Computed values

We ran DFT-PBEsol on PbVHf2 (P4/mmm) (remark: without LO-TO splitting) and found that its top optical phonon is 201 cm-1.
We ran DFT-PBEsol on PtIrLaSi2 (P4/nmm) (remark: without LO-TO splitting) and found that its top optical phonon is 416 cm-1.
We ran PET-OMat-S (machine-learned potential) on Sn2InNi9 (P-6m2) (remark: without LO-TO splitting) and found that its top optical phonon is 251 cm-1.
We ran MACE-MPA-0 (machine-learned potential) on BiY (Pm-3m) (remark: without LO-TO splitting) and found that its top optical phonon is 85 cm-1.
When CsCl-type RuHf (+1.5% axial strain in the [111] direction) is calculated with DFT-PBEsol (remark: without LO-TO splitting), the top optical phonon is 173 cm-1.
When C9H5F3MoO3 (P1) (external pressure of 4 GPa) is calculated with rVV10 (remark: without LO-TO splitting), the top optical phonon is 3243 cm-1. Experiment gives C9H5F3MoO3 (P1) at ambient pressure a highest zone-centre phonon of 3126 cm⁻¹ (ATR infrared spectroscopy).
We ran Stillinger-Weber (force field) on CdZn2Te3 (Cmc2_1) (remark: without LO-TO splitting) and found that its top optical phonon is 273 cm-1.
We ran r2SCAN+D3(BJ) on COS (R3m) (external pressure of 1 GPa) (remark: without LO-TO splitting) and found that its top optical phonon is 2051 cm-1. Experimentally, COS (R3m) has a highest zone-centre phonon of 2004 cm⁻¹ (film, 65 K, infrared transmission at normal incidence).
When Zn3STe2 (Imm2) is calculated with DFT-PBEsol (remark: without LO-TO splitting), the top optical phonon is 302 cm-1.
When SrPbZn2O2S2 (P3m1) is calculated with rev-vdW-DF2 (remark: without LO-TO splitting), the top optical phonon is 569 cm-1.
We ran SevenNet-0 (machine-learned potential) on V2Ca3SrO8 (Amm2) (remark: without LO-TO splitting) and found that its top optical phonon is 733 cm-1.
When Ta8Nb2Pt (C2/m) is calculated with PET-OMat-S (machine-learned potential) (remark: without LO-TO splitting), the top optical phonon is 206 cm-1.